Ni2IrGa3 (Cmmm) | DFT (r2SCAN) | mean atomic volume 15 Å³ per atom
Cd6(OH)S5Cl (No. 11) | HSE06+D3 | mean atomic volume 22 Å³ per atom
La32PdTe23 (lanthanum palladium telluride) (No. 82), nonmagnetic calculation | r2SCAN+rVV10 | formation energy from the elements -1.5 eV per atom
Li2Mg5Ti3O5N3F2 (P4/mmm) | DFT (r2SCAN) | magnetization M 0.0 Bohr magnetons per atom
orthorhombic caustic soda | the RPA on parting layers (on PBEsol's orbitals, with r2SCAN+rVV10's spacing and relaxation) | exfoliation energy in the random phase approximation 6.6 meV Å⁻²
KPO3 (potassium metaphosphate) (No. 198) | DFT (r2SCAN) | mean atomic volume 17 Å³ per atom; vs lab value: KPO3 (Pnma): volume 17.11 Å³/atom (diffraction)
Zn15SnGe8Si8As32 (No. 81) | r2SCANh | formation energy from the elements -0.2 eV per atom
TlNi15AlSi7O32 (No. 8) | B3LYP | computed electronic band gap 3.9 eV
Fe8Pt (I4/mmm), element: Pt | DFT (r2SCAN) | surface energy of the most stable facet and termination 2.28 J/m2
Lu2O2S (P-3m1) | DFT (r2SCAN) | mean atomic volume 15 Å³ per atom
NiTi(PO4)2 (No. 58) | r2SCAN+U (remark: the magnetic order is undecided) | largest atom-resolved magnetic moment 1.70 μ_B | magnetization 0.00 T | energy advantage of parallel spin alignment over the best alternative arrangement -6 meV per magnetic atom
ThCoGe2 (thorium cobalt germanide) (No. 63) | DFT (r2SCAN) | mean atomic volume 19 Å³ per atom
AlHfTaO6 (aluminum hafnium tantalum oxide) (No. 60), (130) facet | DFT (r2SCAN) | IP 7.1 eV
Li6HgSi3Te2S8 (C2) | DFT (r2SCAN) | magnetization M 0.0 Bohr magnetons per atom
ottemannite ditin trisulfide(001) slab (No. 62) | r2SCAN+rVV10 | γ_surf 0.2 J/m2
intermetallic Y3Pd2(301) slab (No. 127) | DFT (r2SCAN) | γ_surf 1.2 J/m2